First-principles data

| Formula | Space group | System | Method | Result | experiment |
|---|---|---|---|---|---|
| WSSe | P-3m1 | -1.5% uniaxial strain along [11-20] | CHGNet 0.3.0+D3(BJ) (machine-learned potential) | volume 18.6 Å³ per atom | - |
| AgNiAsCl | R3m | -0.8% biaxial strain in the (0001) plane | DFT (PBE) | lattice constant a 3.395 Å; lattice constant c 22.26 Å; density 6.211 g/cm³; mean distance to the nearest neighbour 2.452 Å; shortest distance from Cl to its first shell of neighbours 2.463 Å; longest distance from Cl to its first shell of neighbours 2.590 Å | - |
| Li4Cr5Sn3O16 | Cm | - | PBE+U | lattice constant a 10.53 Å; lattice constant b 6.091 Å; lattice constant c 9.629 Å; β of the conventional cell 90.20 ° | - |
| HfZrCl8 | P2 | - | DFT-LDA | calculated band gap 3.47 eV | - |
| rocksalt indium mononitride | - | - | DFT (PBE) | bulk modulus 161 GPa | bulk modulus 170 GPa (rocksalt) |
| BiMnS3 | C2/m | - | DFT-LDA | largest spin moment on one atom 2.425 μB | - |
| zincblende aluminium antimonide | - | +2.4% equibiaxial strain in (111) | PBE+D3(BJ) | volume 30.5 Å³ per atom | unstrained AlSb (F-43m): volume 28.86 Å³/atom (diffraction) |
| Co | Fm-3m | no spin | DFT (PBEsol) | density of states within about 0.4 eV of the Fermi level 2.163 states/eV per atom | - |
| Ni2In3V3O14 | P31m | - | r2SCAN meta-GGA | calculated gap between filled and empty bands at the mesh's k-points, which can be wider than the band gap (0 if under 0.1 eV) 0.46 eV | - |
| TaNbSe5 | I4mm | - | DFT-LDA | density of states within about 0.2 eV of the Fermi level 0.528 states/eV per atom | - |
| Mn6AlGaC2 | Fm-3m | magnetic ordering: ferromagnetic | optB88-vdW | density of states within about 0.2 eV of the Fermi level 0.761 states/eV per atom; spin polarisation near the Fermi level -39.36 %; largest spin moment on one atom 1.324 μB | - |
| CuPt-ordered In2PAs | - | - | DFT (PBEsol) | volume 26.8 Å³ per atom | - |